Simulation summary

When the (110) surface of Nb6AlSn (space group Pm-3) is calculated with r2SCAN, the specific surface energy is 2.22 J m⁻².
When the (13-2) surface of Sr2La2O5 (space group C2/c) is calculated with r2SCAN, the ionisation energy is 3.77 eV.
We ran HSE06 on SrBi3Fe3TiO12 (space group R3) and found that its phonon mean free path at 50% cumulative lattice thermal conductivity at room temperature (BTE, HSE06) is 31.9 nm and its Γ_4ph/Γ_total of heat-carrying modes (300 K, BTE, HSE06) is 22.6 %.
We ran vdW-DF3-opt2 on Nd₃N₂Cl (space group P6₃/mmc, no. 194) (remark: 4f moments left out) and found that its magnetization M is 0.00 μ_B/atom.
When CrSi2-type tantalum digermanide (compare: mixture) is calculated with PBEsol against the same mixture relaxed again, the PBEsol decomposition energy ΔE_decomp (compound minus competing-phase mixture) is -91 meV per atom.
We ran HSE06 on NbO₂I (space group Pnma, no. 62) and found that its calculated smallest direct band-gap energy Eg,dir is 1.94 eV.
We ran MPB, on r2SCAN with the gap of HSE06 on Cu₂ZnSiSeS₃ (space group Cm, no. 8) and found that its min. pitch of two adjacent waveguides operating at 1550 nm is 1521 nm.
We ran r2SCAN+U on Li3Ni5O10 (space group P-1) and found that its elastic shear modulus is 55 GPa and its elastic modulus (E) is 141 GPa.
When the (1 0 0) VCo₄Ga₃ surface (space group I4/mmm, no. 139) is calculated with r2SCAN, the specific surface energy is 1.91 J m⁻².
When the (1 1 1) A15 Ta₃Sb surface is calculated with r2SCAN, the work function Φ is 3.91 eV.
We ran at 0 K, r2SCAN+rVV10 on ZnIn₃AsSe₄ (space group P1, no. 1) and found that its maximum clamped Pockels coefficient r^S is 4.61 pm/V, its max. n³r^S is 95.0 pm/V and its maximum clamped EO figure of merit n³r/εr (εr in the field direction) is 8.62 pm/V.
When Zr₃Ni₄As₄ (space group Immm, no. 71) is calculated with r2SCAN, the elastic shear modulus is 67 GPa and the elastic modulus (E) is 175 GPa.
When L12 MnPd3 (space group Pm-3m) is calculated with r2SCAN, with independent particles, the optical constant k of the film at 193 nm is 1.60 and the film n at 193 nm is 1.00.
We ran PBEsol on Sc₅S₇ (space group C2/m, no. 12) (wavelength: 633, thickness: 10) and found that its smallest eigenvalue of the plasma frequency tensor is 1.04 eV, its ratio of the two largest principal plasma energies (smaller/larger) is 0.50, its reflectance (633 nm) is 26 %, its negative of the ratio of the real to the imaginary part of the permittivity at 633 nm is 0.00, its CIELAB lightness is 63 and its CIELAB a* is -3.
When Ca2LaAgF8 (space group I4/mmm) is calculated with r2SCAN, the compression modulus is 83 GPa.
When MnFeSi₂ (space group P2₁, no. 4) is calculated with OFR2, the calculated density is 6.34 g/cc and the DOS at the Fermi level is 0.49 per eV per atom.
When the (1 1 2) LiCa₂CuN₂ surface (space group P4₂/mnm, no. 136) is calculated with r2SCAN, the specific surface energy is 1.23 J m⁻².
We ran HSE06 with spin-orbit coupling where it matters, averaged at 300 K, over all directions on CaCdO₂ (space group R3̄m, no. 166) and found that its ⟨mh*⟩ (HSE06) is 1.00 m_0.
When monoclinic yttrium(III) oxide (space group C2/m, no. 12) is calculated with HSE06, the HSE06 lattice thermal conductivity in the a direction at room temperature from the phonon BTE is 4.28 W m-1 K-1, the bb component of the lattice thermal conductivity tensor at room temperature (BTE with HSE06 force constants) is 5.29 W m-1 K-1, the HSE06 lattice thermal conductivity κ_lat in the c direction at room temperature from the phonon Boltzmann equation is 3.96 W m-1 K-1, the phonon mean free path at 50% cumulative lattice thermal conductivity at room temperature (BTE, HSE06) is 31.8 nm, the isotopically pure mean κL at room temperature (HSE06, BTE) is 4.52 W m-1 K-1 and the Γ_4ph/Γ_total of heat-carrying modes (300 K, BTE, HSE06) is 10.0 %. When Y2O3 (Ia-3) is measured, the thermal conductivity is 14 W/(m K) (293 K) and the thermal conductivity is 12.8 W/(m K) (295 K).
We ran r2SCAN, for the best-conducting or the mean polarisation on Fe₁₄CoGa (space group Cmmm, no. 65) (wavelength: 633, thickness: 10) (remark: above a zero of ε1 at 3.07 eV that is too damped to count) and found that its ħω_p of the lowest plasmon (most conductive polarisation or polarisation average) is 16.32 eV.
We ran r2SCAN, at 300 K with vibrations on Bi₃Al₅O₁₂ (space group Ia3̄d, no. 230) and found that its V(300 K) from r2SCAN with phonon contributions is 11.71 Å³/atom.
We ran r2SCAN+rVV10 on Ac₃InS₆ (space group Cmc2₁, no. 36) and found that its largest eigenvalue of κ_lat (r2SCAN, phonon BTE, T = 300 K) is 4.19 W m-1 K-1.
When Al₂GeTe (space group I4̄2d, no. 122) is calculated with r2SCAN, the atomic volume is 26.8 Å³/atom.
We ran r2SCAN+rVV10 on K₂In₂Te₃ (space group C2/m, no. 12) and found that its atomic volume is 37.2 Å³/atom.